Simulation summary

| Formula | Space group | measured | Theory | Volume [Å³ per atom] |
|---|---|---|---|---|
| monoclinic NaAgAl2(CO3)2(OH)4 | C2/m | - | r2SCAN meta-GGA | 10 |
| orthorhombic TiVGaGeC | Pnma | - | r2SCAN meta-GGA | 14 |
| hexagonal ScMn6Ge6 | P6/mmm | volume = 14.33 Å³/atom (diffraction) | r2SCAN meta-GGA | 14 |
| cubic Ni2AlO4 | Fd-3m | - | r2SCAN meta-GGA | 9 |
| triclinic Ca4Sc7HfZr4AsS23 | P1 | - | r2SCAN meta-GGA | 24 |
| triclinic PdV2O6 | P-1 | - | r2SCAN+U+rVV10 | 11 |
| Y4Bi4AuInSn6O28 | P1 | - | r2SCANh | 13 |
| trigonal MgNb2CO2 | P-3m1 | - | r2SCAN meta-GGA | 11 |
| NaZn2AlTe4 | I-4 | - | r2SCAN meta-GGA | 31 |
| tetragonal BeZn2 | P4/mmm | - | r2SCAN meta-GGA | 14 |
| GeBr2 | Pnma | GeBr2 (P21/c): volume = 30.49 Å³/atom (diffraction) | r2SCAN+rVV10 | 33 |
| tetragonal Y10Rh3Pd27 | I4/m | - | DFT (PBEsol) | 17 |
| monoclinic NiTi11O24 | P2 | - | r2SCAN+U | 10 |
| orthorhombic Ra3GaN3 | Pnma | - | r2SCAN meta-GGA | 25 |
| rhombohedral InGaO3 | R3m | InGaO3 (P63/mmc): volume = 11.42 Å³/atom (diffraction) | r2SCAN meta-GGA | 12 |
| orthorhombic Mg4Pd5Be | Cmmm | - | r2SCAN meta-GGA | 15 |